RuCoCu₂Al₆ (space group P3m1) by PET-OMat-S (machine-learned potential) → G_Hill 69.14 GPa, aggregate Young's modulus Y (VRH) 174.6 GPa, stiffness matrix element C11 206.6 GPa, stiffness matrix element C12 85.08 GPa, stiffness matrix element C13 66.11 GPa, stiffness matrix element C33 255.7 GPa
CoPd2PtNi4 (space group P4/mmm) by rMS-RPBEl → net magnetic moment μ 0.7 μ_B/atom
ordered CuAl₀.₅Ga₀.₅O₂ (space group R3̄m) by r2SCAN meta-GGA → stiffness matrix element C33 556.9 GPa, stiffness matrix element C44 36.87 GPa, Hill-averaged Poisson ratio 0.316, longitudinal sound velocity vl (polycrystalline) 7.020 km/s, polycrystalline shear wave velocity 3.643 km/s, Debye temperature derived from elastic moduli 556.4 K
rock-salt YS (space group Fm-3m) by PET-OMat-S (machine-learned potential) → G_Hill 27.66 GPa, aggregate Young's modulus Y (VRH) 75.44 GPa, stiffness matrix element C11 216.4 GPa, stiffness matrix element C12 30.32 GPa, stiffness matrix element C44 8.33 GPa, Hill-averaged Poisson ratio 0.364 [expt.: shear modulus = 48.9 GPa (from the elastic constants, on a single crystal), Young's modulus = 125.5 GPa (single crystal, isotropic average of ultrasonic single-crystal elastic constants), C11 = 250 GPa, C12 = 20 GPa, C44 = 30 GPa, Poisson's ratio = 0.284 (NaCl type, polycrystal)]